DFT-PBE gives B2CoMn (I-4m2) a magnetic moment of 0.4 μ_B/atom. Experiment gives Co0.5Mn0.5B (alloy, Pnma) a saturation moment per atom of 0.4245 μB (VSM).
rigid-ion Morse (force field) predicts that gadolinium scandium oxide (Pnma) (-3% [100] uniaxial strain) has a strain energy Es of 8.899 meV/atom and a uniaxial stress (+ tensile, − compressive) of -7.430 GPa.
DFT (r2SCAN) predicts that Al2In3P5 (R3m) (+0.8% [0001] uniaxial strain) has a theoretical energy gap of 1.5 eV. In experiments on Al2In3P5 (alloy, P63mc), the band gap is 2.23 eV (nanostructure, 300 K, photoluminescence).
GW (G0W0@PBE) predicts that BGaN2 (P3m1) has a theoretical energy gap of 4.8 eV.
PET-OMat-S (machine-learned potential) gives tetragonal dicopper sulfide (+1% [110] uniaxial strain, lateral dimensions fixed) (remark: without LO-TO splitting) a maximum zone-center phonon frequency (no LO-TO splitting) of 303 cm^-1.
DFT (LDA) predicts that body-centered cubic elemental tantalum (biaxially strained by +4.5% in the (110) plane) has a DOS within ~0.2 eV of EF of 1.476 states/eV per atom and a mean magnitude of the group velocity on the Fermi surface of 5.418 10⁵ m/s.
optB88-vdW gives 1T-SnSe2 (P-3m1) a cell volume per atom of 27 Å^3/atom. As measured, SnSe2 (P-3m1) has a volume of 25.74 Å³/atom (diffraction).
r²SCAN+rVV10 predicts that Co3Ni2 (C2/m) (remark: doubtful: it includes the strain energy of another functional's geometry) has an enthalpy of formation of 0.0 eV atom⁻¹.